When Ba1 Ge2 O6 Pb1 (Fm-3m) is calculated with DFT (LDA), the V/N is 11 A^3/atom.
When O3 Rb2 Te1 (P321) is calculated with MACE-MPA-0 (machine-learned potential), the V/N is 24 A^3/atom. Measurements on O3 Rb2 Te1 (C2/m) find a volume of 22.73 Å³/atom (diffraction).
When GaAl2P2As (P3m1) is calculated with DFT-PBEsol, the V/N is 21 A^3/atom.
When Mg2Cd3Te5 (R3m) is calculated with PET-OMAD-S (machine-learned potential), the V/N is 34 A^3/atom.
When In1 Sn2 (C2/m) is calculated with DFT-r2SCAN, the V/N is 27 A^3/atom.
We ran MACE-MPA-0 (machine-learned potential) on Ag1 Co2 Y1 (P4/mmm) and found that its V/N is 16 A^3/atom.
When Sr2PdCuAs2 (P-6m2) is calculated with DFT-r2SCAN, the V/N is 23 A^3/atom.
When As1 Nb1 P3 Ta3 (Cm) is calculated with DFT-PBEsol, the V/N is 16 A^3/atom.